At the DD-RSH-CAM with spin-orbit coupling level, K₁₂Cd₆Te₁₁ (Cm, #8) shows a calculated smallest vertical gap relative to the band gap E_g, both from DD-RSH-CAM of 0.00 eV.
According to DFT (r2SCAN), InZrF₇ (100) (P2₁/c, #14) has an ionization potential of 10.53 eV.
At the r²SCAN+rVV10 level, scandium(III) telluride (P6₃/mcm, #193) shows a volume per atom of 29.8 A^3/atom. Experimentally, Sc2Te3 (Fddd) has a volume of 29.41 Å³/atom (298 K, diffraction).
According to hybrid DFT (HSE06), Cs5AgP2 (P63/mmc) has a calculated minimum direct band gap of 1.17 eV and a calculated band gap with SOC of 0.79 eV.
According to DFT (r2SCAN), LiWP (Pmmn, #59) has a crystal density of 7.79 g/cm³, a cohesion energy of 4.76 eV atom⁻¹ and a density of states at the Fermi energy of 0.177 per eV per atom.
According to r²SCAN+D4, PtGe₂Te₂I₂Cl₂ (P3̄m1, #164) has a net magnetic moment μ of 0.00 μB per atom.
At the r²SCAN+rVV10 level, La₂Ti₃O₉ (C2/m, #12) shows a bulk modulus of 206 GPa.
At the DFT (r2SCAN) level, W5Si3-type pentavanadium trisilicide (321) shows an E_vac − E_F of 4.22 eV.
According to DFT (r2SCAN), Ba₂Ti₃O₈ (111) (Cmmm, #65) has a γ_surf of 0.81 J m⁻².
According to r²SCAN+rVV10 with independent particles and HSE06's gap, MgZn₃TeS₃ (P3m1, #156) (gap: HSE06, wavelength: 589, thickness: 500) has a difference in optical absorption threshold between polarizations of 0.42 eV, a linear absorption coefficient at a wavelength of 589 nm of 0.31 per μm, a photovoltaic efficiency limit for an absorber thickness of 500 nm of 8.5 % and an electronic contribution to the relative permittivity at the independent-particle level of 5.56.
According to DFT (r2SCAN), Sc₆Pd₇Al₁₆ (Fm3̄m, #225) (remark: the magnetic order is undecided) has a net magnetic moment μ of 0.12 μB per atom.
At the hybrid DFT (HSE06) level, FeAl3O6 (R3) shows a calculated energy band gap of 3.93 eV.
At the DFT (r2SCAN) level, Li₂Mo₃Se₄ (P1, #1) shows a net magnetic moment μ of 0.00 μB per atom.
At the DFT (r2SCAN) level, Cs₂TcO₃F₃ (R3m, #160) shows a crystal density of 4.14 g/cm³, an E_compound − E_competing phases of -49 meV atom⁻¹ and a cohesion energy of 4.42 eV atom⁻¹.
At the BEEF-vdW, on RPBE's structures level, Pd₃Au₃Zn₂Al₄ (011̄4) (P3̄m1, #164) (slab: large) shows a BEEF-vdW hydrogen adsorption energy E_ads of 0.36 eV, a BEEF-vdW-computed energy of adsorption for CO of -0.48 eV and a difference in adsorption energies (H minus CO) at the BEEF-vdW level of 0.83 eV.
At the r²SCAN+rVV10 level, CrSn₄O₁₁ (P1̄, #2) shows a net magnetic moment μ of 0.00 μB per atom.